First-principles data

1. Zn<sub>2</sub>CdMgO<sub>4</sub> (R3m): LDA directional harmonic mean hole mass ⟨1/m<sub>h</sub>*⟩⁻¹ 0.516 m_e
2. MnTlF<sub>3</sub> (Pm-3m), [001] axis strained uniaxially by +2%: GGA-PBEsol (remark: doubtful) directional harmonic mean hole mass ⟨1/m<sub>h</sub>*⟩⁻¹ 2.811 m_e
3. Ga2BNP2 (Cm): GGA-PBEsol (remark: doubtful: the gap is so narrow that the bands may be inverted) directional harmonic mean hole mass ⟨1/m<sub>h</sub>*⟩⁻¹ 0.281 m_e
4. PbH4 (C2/c), at 2 GPa: r²SCAN-L (remark: doubtful) directional harmonic mean hole mass ⟨1/m<sub>h</sub>*⟩⁻¹ 0.979 m_e
5. WZ InP: r²SCAN+D3(BJ) directional harmonic mean hole mass ⟨1/m<sub>h</sub>*⟩⁻¹ 0.208 m_e [measured: InP (P63mc): hole mass 0.81 m_e (nanostructure, along c, magneto-photoluminescence up to 29 T)]
6. K2ScInO4 (P-6m2), +1% biaxial strain in the (0001) plane: HSE (remark: doubtful) directional harmonic mean hole mass ⟨1/m<sub>h</sub>*⟩⁻¹ 1.243 m_e
7. MgCd2HgTe4 (P3m1): GGA-PBEsol directional harmonic mean hole mass ⟨1/m<sub>h</sub>*⟩⁻¹ 0.122 m_e, Voigt–Reuss–Hill shear modulus 12.90 GPa, modulus of elasticity (Hill average) 34.95 GPa, C<sub>11</sub> 58.80 GPa, C<sub>12</sub> 34.05 GPa
8. Sb<sub>8</sub>Se<sub>5</sub>STe<sub>6</sub> (Cm): rev-vdW-DF2 (remark: doubtful: the gap is so narrow that the bands may be inverted) directional harmonic mean hole mass ⟨1/m<sub>h</sub>*⟩⁻¹ 0.163 m_e
9. CaBF<sub>5</sub> (Pmn2<sub>1</sub>): r²SCAN (remark: doubtful) directional harmonic mean hole mass ⟨1/m<sub>h</sub>*⟩⁻¹ 6.421 m_e
10. Bi<sub>2</sub>Se<sub>3</sub> (P31c), +2% isotropic strain within the (10-10) plane: r²SCAN (remark: doubtful) directional harmonic mean hole mass ⟨1/m<sub>h</sub>*⟩⁻¹ 0.654 m_e [measured: unstrained Bi2Se3 (R-3m): hole mass 0.125 m_e]
11. Al<sub>5</sub>GaSbAs<sub>5</sub> (Pmm2), +4.5% shear deformation between [100] and [010]: r²SCAN directional harmonic mean hole mass ⟨1/m<sub>h</sub>*⟩⁻¹ 0.264 m_e, E(ε) − E(0) 4.543 meV per atom, shear stress τ 1.358 GPa
12. NaCu2VS4 (P-42m): SCAN directional harmonic mean hole mass ⟨1/m<sub>h</sub>*⟩⁻¹ 0.814 m_e
13. CdCuNaS<sub>2</sub> (P3m1), at p = 1.5 GPa: HSE (remark: doubtful) directional harmonic mean hole mass ⟨1/m<sub>h</sub>*⟩⁻¹ 0.417 m_e
14. Ag<sub>3</sub>Na<sub>3</sub>As<sub>2</sub> (R-3m): r²SCAN directional harmonic mean hole mass ⟨1/m<sub>h</sub>*⟩⁻¹ 0.291 m_e, median optical transition energy 2.592 eV
15. Kr (Im-3m): rVV10 (remark: doubtful) directional harmonic mean hole mass ⟨1/m<sub>h</sub>*⟩⁻¹ 1.647 m_e
16. S (C2/c), (100) biaxial strain, ε<sub>∥</sub> = +1.5%, ε<sub>⊥</sub> = 0: r²SCAN+D3(BJ) directional harmonic mean hole mass ⟨1/m<sub>h</sub>*⟩⁻¹ 1.899 m_e, E(ε) − E(0) 0.501 meV per atom, half-trace of the in-plane stress tensor (compression negative) 0.322 GPa
17. V<sub>2</sub>MgO<sub>2</sub>F<sub>8</sub> (C2/m), +1% isotropic strain within the (001) plane: rev-vdW-DF2 (remark: doubtful) directional harmonic mean hole mass ⟨1/m<sub>h</sub>*⟩⁻¹ 8.920 m_e
18. YS<sub>2</sub> (C2/m): r²SCAN+D3(BJ) directional harmonic mean hole mass ⟨1/m<sub>h</sub>*⟩⁻¹ 0.933 m_e
19. Cd<sub>2</sub>Na<sub>2</sub>RbCsO<sub>4</sub> (C2), (001) biaxial strain, ε<sub>∥</sub> = +2.4%, ε<sub>⊥</sub> = 0: r²SCAN directional harmonic mean hole mass ⟨1/m<sub>h</sub>*⟩⁻¹ 1.475 m_e, E(ε) − E(0) 7.061 meV per atom, half-trace of the in-plane stress tensor (compression negative) 2.449 GPa
20. Mg<sub>2</sub>Cd<sub>4</sub>SeTe<sub>5</sub> (Cm), cell parameters taken from Hg<sub>4</sub>Mg<sub>2</sub>SeTe<sub>5</sub>: N12 directional harmonic mean hole mass ⟨1/m<sub>h</sub>*⟩⁻¹ 0.233 m_e
21. α-N (Pa-3): vdW-DF (remark: doubtful) directional harmonic mean hole mass ⟨1/m<sub>h</sub>*⟩⁻¹ 8.176 m_e
22. ScCs<sub>2</sub>I<sub>5</sub> (P4/mmm): LDA (remark: doubtful) directional harmonic mean hole mass ⟨1/m<sub>h</sub>*⟩⁻¹ 0.921 m_e
23. RbKCu4Cl4I2 (Pm): r²SCAN (remark: doubtful) directional harmonic mean hole mass ⟨1/m<sub>h</sub>*⟩⁻¹ 2.973 m_e
24. C<sub>6</sub>H<sub>5</sub>FN<sub>2</sub> (P-1): LDA (remark: doubtful) directional harmonic mean hole mass ⟨1/m<sub>h</sub>*⟩⁻¹ 4.476 m_e
25. SnMgAg<sub>2</sub>STe<sub>3</sub> (Cc): r²SCAN directional harmonic mean hole mass ⟨1/m<sub>h</sub>*⟩⁻¹ 0.275 m_e, Voigt–Reuss–Hill shear modulus 13.17 GPa, modulus of elasticity (Hill average) 35.71 GPa, VRH Poisson's ratio 0.356, longitudinal wave velocity of the polycrystalline aggregate 3.363 km s⁻¹
26. Ga<sub>2</sub>TeSe (P6<sub>3</sub>mc): r²SCAN+D3(BJ) directional harmonic mean hole mass ⟨1/m<sub>h</sub>*⟩⁻¹ 0.279 m_e
27. ZrMgK<sub>2</sub>Se<sub>3</sub>S (P1): SCAN+rVV10 directional harmonic mean hole mass ⟨1/m<sub>h</sub>*⟩⁻¹ 0.714 m_e
28. Na<sub>2</sub>SeS (P6<sub>3</sub>mc): GLLB-SC (remark: doubtful) directional harmonic mean hole mass ⟨1/m<sub>h</sub>*⟩⁻¹ 1.056 m_e
29. Ge<sub>4</sub>S<sub>2</sub>SeTe (R3m): r²SCAN directional harmonic mean hole mass ⟨1/m<sub>h</sub>*⟩⁻¹ 0.486 m_e
30. C<sub>5</sub>H<sub>6</sub>N<sub>2</sub>O<sub>5</sub> (P-1), at p = 1 GPa: r²SCAN+D3(BJ) directional harmonic mean hole mass ⟨1/m<sub>h</sub>*⟩⁻¹ 2.054 m_e
31. GaAgS<sub>2</sub> (P3m1): GGA-PBEsol directional harmonic mean hole mass ⟨1/m<sub>h</sub>*⟩⁻¹ 0.529 m_e
32. MnNaCs<sub>2</sub>H<sub>6</sub> (P-3m1): v2-sregTM (remark: doubtful) directional harmonic mean hole mass ⟨1/m<sub>h</sub>*⟩⁻¹ 7.500 m_e